{"compound": "VTaSi2", "space_group": "Pmmm", "method": "DFT-LDA", "formation energy [eV per atom]": -0.30}
{"compound": "InGaO3", "space_group": "No. 155", "system": "-1.5% isotropic strain within the (10-10) plane", "method": "PET-OMAD-S (machine-learned potential)", "V/N [Å^3/atom]": 11.0, "experimental value": "unstrained InGaO3 (P63/mmc): volume 11.42 Å³/atom (diffraction)"}
{"compound": "ZnSnN2", "space_group": "P3m1", "system": "on the lattice of MnSnN2", "method": "rev-vdW-DF2", "average nearest-neighbor distance [angstrom]": 1.981, "average distance from the Zn site to its 4 nearest neighbors [angstrom]": 2.225}
{"compound": "BP", "space_group": "No. 42", "method": "rVV10", "total energy with respect to the P63/mmc structure [meV atom⁻¹]": 8.61}
{"compound": "AlGaNAs", "space_group": "No. 1", "method": "r²SCAN", "N(E) within ~0.4 eV of EF [states/eV per atom]": 0.102, "energy measured from that of the Cm ordering with an unlike-pair fraction of 67% [meV atom⁻¹]": -1.106}
{"compound": "NiSnTa2O8", "space_group": "No. 12", "method": "PET-OMat-S (machine-learned potential)", "remark": "without LO-TO splitting", "highest Γ-point phonon frequency [cm-1]": 908}
{"compound": "WMo3O12", "space_group": "No. 6", "method": "r2SCAN+rVV10", "directionally averaged hole effective mass (harmonic mean) [m_e]": 1.729}
{"compound": "IrCo2NiAl4", "space_group": "P4/mmm", "method": "PET-OMat-S (machine-learned potential)", "formation energy [eV per atom]": -0.70}